Simulation summary

MgRuGa in #47, +1.6% biaxial strain in the (100) plane
functional: PBEsol
remark: without LO-TO splitting
highest-frequency Γ mode without LO–TO splitting: 305 cm-1

LiPbSb in #216
functional: HSE06
remark: without LO-TO splitting
highest-frequency Γ mode without LO–TO splitting: 181 cm-1

WMoRuCo in Pmm2
functional: PBEsol
remark: without LO-TO splitting
highest-frequency Γ mode without LO–TO splitting: 244 cm-1

Mg3NSb in Pm-3m
functional: r²SCAN
remark: without LO-TO splitting
highest-frequency Γ mode without LO–TO splitting: 461 cm-1

β-NaFeO2-type MgSiN₂, +2.25% biaxial strain in the (100) plane, other dimensions held
functional: PBEsol
remark: without LO-TO splitting
highest-frequency Γ mode without LO–TO splitting: 902 cm-1
measured: unstrained MgSiN2 (wurtzite-derived orthorhombic, Pna21): highest zone-centre phonon = 1026 cm⁻¹ (powder, Raman)

Ni₆InSn in #187
functional: MACE-MPA-0 (machine-learned potential)
remark: without LO-TO splitting
highest-frequency Γ mode without LO–TO splitting: 239 cm-1

RuPtO₄ in #65, -2.4% biaxial strain in the (001) plane
functional: SevenNet-0 (machine-learned potential)
remark: without LO-TO splitting
highest-frequency Γ mode without LO–TO splitting: 725 cm-1

L21 NbRu₂Al, +1.5% biaxial strain in the (001) plane, other dimensions held
functional: PBEsol
remark: without LO-TO splitting
highest-frequency Γ mode without LO–TO splitting: 297 cm-1

CaMg₃H₄As₄ in #3
functional: MACE-MPA-0 (machine-learned potential)
remark: without LO-TO splitting
highest-frequency Γ mode without LO–TO splitting: 1937 cm-1

BeAg2PbSe4 in I-4, on the lattice of BeAg2GeSe4
functional: r²SCAN
remark: without LO-TO splitting
highest-frequency Γ mode without LO–TO splitting: 537 cm-1

B4P2BiSb in P-4m2
functional: PBEsol+D3
remark: without LO-TO splitting
highest-frequency Γ mode without LO–TO splitting: 716 cm-1

CoPt2Al4 in R-3m, +2.4% biaxial strain in the (0001) plane
functional: PBEsol
remark: without LO-TO splitting
highest-frequency Γ mode without LO–TO splitting: 348 cm-1

Ca₂Mg₃Pd₂ in #12
functional: PET-OMat-S (machine-learned potential)
remark: without LO-TO splitting
highest-frequency Γ mode without LO–TO splitting: 265 cm-1

Ga₂SbB₂P₅ in #8, on the lattice of Ga2AlB2P5
functional: PBEsol
remark: without LO-TO splitting
highest-frequency Γ mode without LO–TO splitting: 721 cm-1

MgNbCuNi in #216
functional: LDA
remark: without LO-TO splitting
highest-frequency Γ mode without LO–TO splitting: 317 cm-1

TiSi₆C₇ in #160
functional: PET-OMAD-S (machine-learned potential)
remark: without LO-TO splitting
highest-frequency Γ mode without LO–TO splitting: 887 cm-1